DFT results

## NSeU (R3̄m)
r2SCAN meta-GGA results
volume: 20.8 Å³/atom

## Au₂BaSe₄Sn (I222)
DFT (PBE) results
volume: 30.6 Å³/atom

## Hf₂O₄SYb (Cmcm)
r2SCAN meta-GGA results
volume: 13.7 Å³/atom

## BeF₆KY (P2₁/m)
r2SCAN meta-GGA results
volume: 13.1 Å³/atom

## CuMn2O4 (Imma)
r2SCAN meta-GGA results
volume: 10.3 Å³/atom
experiment: CuMn2O4 (Fd-3m): volume = 10.25 Å³/atom (diffraction)

## Co₂InSc (Fm3̄m)
DFT (PBE) results
volume: 14.9 Å³/atom

## Cs2ZnPb (Cmcm)
r²SCAN+rVV10 results
volume: 43.4 Å³/atom

## Na2CrMnAs2 (Pccm)
r2SCAN meta-GGA results
volume: 20.1 Å³/atom

## F₇NiRh (P1̄)
r²SCAN+U results
volume: 14.5 Å³/atom

## F₄SW (I4mm)
r²SCAN+U+rVV10 results
volume: 17.8 Å³/atom
experiment: F4SW (Pca21): volume = 18.40 Å³/atom (diffraction)

## Ca5Ni2O8 (Immm)
r²SCAN+U results
volume: 12.9 Å³/atom

## B₅CSc₃ (Cmcm)
r2SCAN meta-GGA results
volume: 9.7 Å³/atom